defect chalcopyrite HgIn<sub>2</sub>Te<sub>4</sub>
functional: LAK
volume: 39 Å³ per atom
expt.: volume = 33.81 Å³/atom (diffraction)

CsO<sub>3</sub>V (space group Pbcm)
functional: vdW-DF3-opt2
computed E<sub>gap</sub>: 3.0 eV
expt.: band gap = 3.1 eV (powder, 295 K, diffuse reflectance)

C15 Cr<sub>2</sub>Zr (space group Fd-3m)
functional: B3LYP
spin moment of chromium: 3.25 Bohr magnetons

hexagonal perovskite Ba<sub>5</sub>O<sub>15</sub>Ta<sub>4</sub>
functional: GGA-PBEsol
volume: 14 Å³ per atom
expt.: volume = 14.23 Å³/atom (diffraction)

senarmontite (O<sub>3</sub>Sb<sub>2</sub>)
functional: vdW-DF-cx
volume: 17 Å³ per atom
expt.: volume = 17.10 Å³/atom (diffraction)

hexagonal Br<sub>3</sub>La
functional: HSE06+D3
lattice parameter along the a axis: 7.831 Å
unit cell dimension c: 4.484 Å
expt.: a = 7.97, c = 4.51 Å (Y(OH)3 type)

HLiO (space group P4/nmm)
functional: r2SCAN meta-GGA
atomisation energy per atom: 3.89 eV/atom
expt.: cohesive energy = 1111.1 kJ/mol (standard enthalpy of atomisation at 298 K)

YbVO4 (space group I41/amd)
functional: revPBE
volume: 14 Å³ per atom
expt.: volume = 12.87 Å³/atom (diffraction)

ZrSiS (space group P4/nmm)
functional: rev-vdW-DF2
K<sub>0</sub>: 134 GPa
expt.: bulk modulus = 141 GPa (tetragonal PbFCl-type, high-pressure synchrotron XRD)

PdCrO2 (space group R-3m)
functional: RPBE
ΔH<sub>f</sub>: -1.3 eV/atom

tetragonal Si<sub>2</sub>W
functional: RPBE
K<sub>0</sub>: 213 GPa
expt.: bulk modulus = 222 GPa

chalcopyrite CuInTe<sub>2</sub>
functional: revTPSS
K<sub>0</sub>: 48 GPa
expt.: bulk modulus = 45 GPa (at room temperature)

KI (space group Fm-3m)
functional: r2SCAN meta-GGA
lattice parameter along the a axis: 7.090 Å
expt.: a = 7.05 Å (298 K)

PRe<sub>2</sub> (space group Pnma)
functional: r²SCAN, corrected for spin-orbit coupling
ΔH<sub>f</sub>: -0.3 eV/atom

orthorhombic BeN<sub>2</sub>Si
functional: r²SCANh
K<sub>0</sub>: 241 GPa

NiS<sub>5</sub>Ta<sub>2</sub> (space group Cmcm)
functional: r²SCAN-L
ΔH<sub>f</sub>: -1.0 eV/atom